First-principles data

* hexagonal AlTi4N2S (P-6m2, hexagonal): HSE12s bulk modulus 187 GPa
* orthorhombic LiAuCa (Imm2, orthorhombic): PET-OMat-S (machine-learned potential) lowest optical-branch frequency at the BZ center (negative for an imaginary mode) 46.66 cm⁻¹
* trigonal Ti3SrBa2O9 (P3m1, trigonal): GGA-PBEsol (remark: doubtful) hole effective mass (harmonic mean over directions) 1.418 m_e
* BaSr2ZrAl2O9 (P-3m1): LDA DOS near EF (about ±0.4 eV) 0.632 states/eV per atom
* orthorhombic Cd2MgSe2Te (Imm2, orthorhombic): GGA-PBEsol ΔHf -0.68 eV per atom
* hexagonal Ga2Ni4ZrLa (P-6m2, hexagonal): r²SCAN computed band-gap energy 0.00 eV
* trigonal Ga2Al2SrBaO8 (P-3, trigonal), +1% biaxial strain in the (0001) plane, other dimensions held: DD-RSH-CAM computed band-gap energy 7.38 eV
* tetragonal Cu2InSiS4 (I-42m, tetragonal): PET-MAD-S 1.6 (machine-learned potential) volume 19.7 A^3/atom
* orthorhombic ScLuTe2BrCl (Pmm2, orthorhombic), -1.5% biaxial strain in the (001) plane: PET-OMAD-S+D3(BJ) (machine-learned potential) lowest optical-branch frequency at the BZ center (negative for an imaginary mode) 31.48 cm⁻¹
* monoclinic NaO3 (P21, monoclinic), +0.5% uniaxial strain along [001]: r²SCAN lowest optical-branch frequency at the BZ center (negative for an imaginary mode) 81.75 cm⁻¹
* rhombohedral Y2SiS (R-3m, rhombohedral): LDA (remark: doubtful: it includes the strain energy of another functional's geometry) ΔHf -1.51 eV per atom
* rhombohedral Ir (R-3m, rhombohedral): TPSS volume 14.4 A^3/atom; vs expt.: Ir (Fm-3m): volume = 14.15 Å³/atom (diffraction)
* rhombohedral GaTi2B6 (R-3m, rhombohedral): r²SCAN (remark: without LO-TO splitting) highest Γ-point phonon frequency 937 cm⁻¹
* monoclinic Hf2H4Se3S (Cm, monoclinic): rVV10 (remark: doubtful: the differences between the cells may be largely numerical noise or rounding) maximum zone-centre vibrational frequency of the computational cell 4276 cm⁻¹
* wurtzite InP, -0.8% uniaxial strain along [11-20]: GGA-PBEsol volume 25.3 A^3/atom; vs expt.: unstrained InP (F-43m): volume = 25.03 Å³/atom (diffraction)
* cubic IrRh3 (Pm-3m, cubic), +3% uniaxial strain along [001]: GAM lowest optical-branch frequency at the BZ center (negative for an imaginary mode) 155.9 cm⁻¹
* L10 FeNi (P4/mmm, tetragonal), +3% uniaxial strain along [100], other dimensions held: r²SCAN ⟨dNN⟩ 2.516 Å, shortest Fe–X distance (X in the first shell) 2.516 Å, longest Fe bond length in the first coordination shell 2.592 Å
* rhombohedral MgCaPH (R-3m, rhombohedral): GGA-PBEsol volume 18.1 A^3/atom
* monoclinic In2Cs3I5 (C2/m, monoclinic): GGA-PBEsol lowest optical-branch frequency at the BZ center (negative for an imaginary mode) 27.57 cm⁻¹
* RuO2 (P42/mnm), +3% biaxial strain in the (110) plane: HSE DOS near EF (about ±0.2 eV) 0.178 states/eV per atom, strain energy Es 38.99 meV per atom, avg. in-plane stress (+ = tension) 19.22 GPa
* trigonal TiSiC2 (P3m1, trigonal), at 6 GPa: N12 volume 10.8 A^3/atom
* MoSi2-type PdTi2 (I4/mmm, tetragonal), -4.5% biaxial strain in the (100) plane: r2SCAN+D3(BJ) computed band-gap energy 0.00 eV
* InGa2Al3P6 (P-4m2), at 1.5 GPa: GGA-PBEsol lowest optical-branch frequency at the BZ center (negative for an imaginary mode) 59.24 cm⁻¹, Tr(κL)/3 at 300 K 28.55 W m⁻¹ K⁻¹, lattice thermal conductivity perpendicular to the c axis at 300 K 33.52 W m⁻¹ K⁻¹, lattice contribution to the c-axis thermal conductivity at 300 K 18.61 W m⁻¹ K⁻¹, average lattice thermal conductivity of the isotopically pure crystal at 300 K 28.88 W m⁻¹ K⁻¹
* tetragonal GaYLa2 (P4/mmm, tetragonal), on the lattice of La2YSn: GGA-PBEsol computed band-gap energy 0.00 eV
* hexagonal SnGaTi4 (P-6m2, hexagonal): PET-OMAD-S (machine-learned potential) volume 16.7 A^3/atom
* orthorhombic MoNb5 (Cmmm, orthorhombic), -3.6% uniaxial strain along [010], other dimensions held: LDA (VWN) DOS near EF (about ±0.2 eV) 1.171 states/eV per atom
* tetragonal Bi2Cu2O2SSe (P4mm, tetragonal), +2.4% uniaxial strain along [001], other dimensions held: HSE06+D3(BJ) (remark: without LO-TO splitting) highest Γ-point phonon frequency 454 cm⁻¹
* hexagonal VSi2, +2.4% uniaxial strain along [11-20]: OFR2 volume 12.7 A^3/atom; vs expt.: unstrained VSi2 (P6422): volume = 12.82 Å³/atom (diffraction)
* Ni2Al (Cmc21), at 2.5 GPa: HSE lowest optical-branch frequency at the BZ center (negative for an imaginary mode) 85.83 cm⁻¹
* monoclinic Al4GaBAs6 (Cm, monoclinic): PET-MAD-S 1.6 (machine-learned potential) bulk modulus 75 GPa
* monoclinic In2RbCsBr6 (Cm, monoclinic): MS0 volume 44.4 A^3/atom
* monoclinic Zr2HfMg3N6 (C2/m, monoclinic): MACE-MPA-0 (machine-learned potential) volume 11.5 A^3/atom